First-principles data

We ran LDA on trigonal ordered Sn0.25Ge0.75 (space group P3m1) (-1% uniaxial strain along [11-20]) and found that its computed band gap Eg is 0.00 eV.

We ran HSE06 on rhombohedral LN (space group R3c) (-1% biaxial strain in the (11-20) plane) (remark: without LO-TO splitting) and found that its highest-frequency Γ mode without LO–TO splitting is 920 1/cm. Measurements on unstrained LiNbO3 (R-3) find a highest zone-centre phonon of 738 cm⁻¹ (powder, Raman scattering).

When Cu2In2Sb (space group P-3m1) is calculated with MACE-MPA-0 (machine-learned potential), the lowest optical phonon frequency at Γ (imaginary shown as negative) is 64.29 1/cm.

We ran rSCAN on fcc palladium (-1.6% uniaxial strain along [111]) and found that its ρλ perpendicular to the c-axis is 4.636 10⁻¹⁶ Ω m², its c-axis resistivity–mean free path product is 3.867 10⁻¹⁶ Ω m², its strain energy is 2.042 meV/atom and its longitudinal stress in uniaxial tension (+) or compression (−) is -2.874 GPa.

We ran WC on cubic InNb6Ti (space group Pm-3) and found that its computed band gap Eg is 0.00 eV.

When tetragonal ZnAg2GeTe4 (space group I-4) is calculated with HSE06, the computed band gap Eg is 0.91 eV.

When monoclinic ordered In0.5GaAl1.5As2Bi (space group Cm) is calculated with MACE-MPA-0 (machine-learned potential), the E_form is -0.18 eV atom⁻¹.

When trigonal Cu2AgPd3 (space group P-3m1) (+2.4% shear strain between [11-20] and [0001]) is calculated with HSE06, the computed band gap Eg is 0.00 eV.

We ran r2SCAN on tetragonal CuIrCa2C (space group P4/mmm) and found that its V/N is 19.6 Å^3/atom.

We ran HSE06 on BaFe2PAs (space group I4mm) (+1.5% uniaxial strain along [100]) and found that its DOS near EF (about ±0.2 eV) is 0.283 states/eV per atom.

We ran HSE06+D3(BJ) on monoclinic ordered InTe0.25Se0.5S0.25 (space group Pm) and found that its me* is 0.15 m_0.

When tetragonal K2TeBr4I2 (space group I4/m) (+1.5% biaxial strain in the (001) plane) is calculated with r2SCAN, the lowest optical phonon frequency at Γ (imaginary shown as negative) is 16.77 1/cm, the orientationally averaged electronic relative permittivity εr,∞ is 4.021, the polarization-averaged long-wavelength refractive index is 2.005 and the optical birefringence (extraordinary minus ordinary) is 0.178.

When tetragonal ordered Nb0.5Ta0.5WMo2 (space group P4/mmm) is calculated with LDA, the DOS near EF (about ±0.2 eV) is 0.462 states/eV per atom.

When rhombohedral Co3Si2 (space group R-3m) (on the lattice of Co3Ge2) is calculated with r2SCAN, the net magnetic moment μ is 0.40 μB/atom.

When KSr2O6I (space group R-3) (-1.5% biaxial strain in the (11-20) plane) is calculated with r²SCAN+D3(BJ), the orientationally averaged electronic relative permittivity εr,∞ is 3.101 and the polarization-averaged long-wavelength refractive index is 1.761.

We ran PBEsol on monoclinic ordered Al0.25In0.75P0.75Sb0.25 (space group Pm) and found that its V/N is 26.0 Å^3/atom.

We ran HSE06 on Pb2Sn2TeS2Se (space group Cm) and found that its V/N is 28.5 Å^3/atom.

When cubic SrNaSb (space group F-43m) is calculated with PBEsol, the E_form is -0.78 eV atom⁻¹.

When orthorhombic sodium aluminum hydride (NaAlH4) (space group Cmcm) (on the lattice of NaGaH4) is calculated with r2SCAN (remark: without LO-TO splitting), the highest-frequency Γ mode without LO–TO splitting is 1868 1/cm. In the lab, unstrained NaAlH4 (I41/a) shows a highest zone-centre phonon of 1762 cm⁻¹ (Raman).

When monoclinic zirconium(IV) nitride (Zr3N4) (space group C2/m) is calculated with DSH+SOC, the computed band gap Eg is 1.87 eV. As measured, Zr3N4 (cubic (c-Zr3N4), I-43d) has a band gap of 1.6 eV.

When ScPd2CuGa2 (space group P-3m1) is calculated with r2SCAN, the V/N is 15.5 Å^3/atom.

When HfCr5Ga2 (space group P-4m2) is calculated with HSE06, the DOS near EF (about ±0.2 eV) is 0.449 states/eV per atom.

When Mo2Pd5Ir (space group Amm2) is calculated with PBEsol, the lowest optical phonon frequency at Γ (imaginary shown as negative) is 80.49 1/cm.

When rhombohedral Mo2Si3C5 (space group R3m) is calculated with PET-OMAD-S (machine-learned potential), the shear modulus (VRH average) is 89.43 GPa, the Hill-averaged Young's modulus is 236.2 GPa, the elastic stiffness coefficient c11 is 354.3 GPa, the elastic stiffness coefficient c12 is 133.7 GPa, the elastic stiffness coefficient c13 is 134.4 GPa and the elastic stiffness coefficient c33 is 473.1 GPa.